formula	space group	system	functional	remark	result	expt.
Ga2AlAsSb2	I-4m2, #119	-	DFT (LDA)	without LO-TO splitting	top optical phonon 265 cm-1	-
NiCu4	I4/m, #87	+2.4% biaxial strain in the (001) plane, other dimensions held	PET-OMAD-S (machine-learned potential)	-	energy relative to the unstrained cell 13.03 meV/atom; mean in-plane stress, positive in tension 7.447 GPa	-
ScSn2	Cmcm, #63	-	DFT-HSE06	without LO-TO splitting	top optical phonon 225 cm-1	-
Sr4SbAs	Cmcm, #63	-	DFT-HSE06	-	volume 35.5 Å³/atom	-
LiSrP	P-6m2, #187	-	DFT-r2SCAN	-	lattice constant a 4.282 Å; lattice constant c 4.250 Å; density 3.089 g/cm³; mean distance to the nearest neighbour 2.735 Å	-
Zr4SnPN2	P-6m2, #187	-	DFT-r2SCAN	-	resistivity from phonons at 300 K (in the basal plane) 18.64 μΩ cm; resistivity from phonons at 300 K (along c) 64.91 μΩ cm; electron-phonon coupling constant λ 0.387; electrons' mean free path at 300 K 7.377 nm	-
MoP	Pnma, #62	-	DFT-r2SCAN	-	energy of formation -0.60 eV/atom	-
Pd2In3	P-3m1, #164	-2.4% uniaxial strain along [0001]	TM	-	volume 19.5 Å³/atom	-
TiMoAl2	Imm2	-	DFT-PBEsol	-	density of states within about 0.2 eV of the Fermi level 0.716 states/eV per atom; mean Fermi velocity 2.619 10⁵ m/s; shear modulus (Hill average) 57.53 GPa; Young's modulus (Hill average) 152.7 GPa; Drude plasma energy (mean over directions) 3.300 eV; resistivity times mean free path, ρλ (mean over directions) 16.26 10⁻¹⁶ Ω m²	-
SrSc2HfO6	R3	-	BLYP	doubtful: it includes the strain energy of another functional's geometry	energy of formation -3.53 eV/atom	-
HfRuCoZn	F-43m	-	MACE-MPA-0 (machine-learned potential)	-	bulk modulus 179 GPa	-
Sc4PAsBi2	P2/m	at 1 GPa	DFT (LDA)	-	density of states within about 0.2 eV of the Fermi level 0.323 states/eV per atom	-
SrAg2In	F-43m, #216	-	rSCAN	-	computed band gap 0.00 eV	-
CaB2SiO6	R-3, #148	+1% biaxial strain in the (11-20) plane	HSE06+BSE	-	binding energy of the lowest direct exciton 1.397 eV; energy of the lowest bright exciton 6.938 eV; refractive index at 589 nm with excitons 1.783	-
HgIn4As4S	R3m, #160	-	r2SCAN+D3(BJ)-ATM	doubtful: it includes the strain energy of another functional's geometry	energy of formation -0.36 eV/atom	-
ZrTe2	R-3m	-	HSE06+D3(BJ)	-	density of states within about 0.2 eV of the Fermi level 0.205 states/eV per atom	-
Os3As2	P-3m1	-	DFT-PBEsol	-	elastic constant C33 282.0 GPa; elastic constant C44 91.04 GPa; Poisson's ratio (Hill average) 0.362; longitudinal speed of sound in a polycrystal 4.693 km/s; transverse speed of sound in a polycrystal 2.185 km/s; elastic Debye temperature 295.2 K	-
CdZn4Se4Te	R3m, #160	at 0.5 GPa	DFT-r2SCAN	-	change in volume -0.839 %	-
CdMg4S4Se	I-4m2, #119	-4.5% biaxial strain in the (110) plane, other dimensions held	optB86b-vdW	-	energy relative to the unstrained cell 39.80 meV/atom; mean in-plane stress, positive in tension -6.353 GPa	-
SrPdSb	P-6m2	+2% uniaxial strain along [1-100]	DFT-PBEsol	-	volume 26.3 Å³/atom	-
WN2	Fd-3m, #227	+2.4% biaxial strain in the (001) plane	DFT-PBEsol	-	volume 26.1 Å³/atom	unstrained WN2 (R-3m): volume = 13.18 Å³/atom (diffraction)
CdAgCu	I4mm, #107	-	DFT-PBEsol	-	lowest optical phonon at the zone centre (negative if imaginary) 120.4 cm⁻¹; resistivity from phonons at 300 K (in the basal plane) 4.310 μΩ cm; resistivity from phonons at 300 K (along c) 5.393 μΩ cm; electron-phonon coupling constant λ 0.291; electrons' mean free path at 300 K 18.56 nm	-
Pb3ZnS2Se2	R3m, #160	-	SevenNet-0 (machine-learned potential)	-	volume 26.5 Å³/atom	-
Cs2KCdF6	C2/m, #12	-	SevenNet-0 (machine-learned potential)	-	energy of formation -2.35 eV/atom	-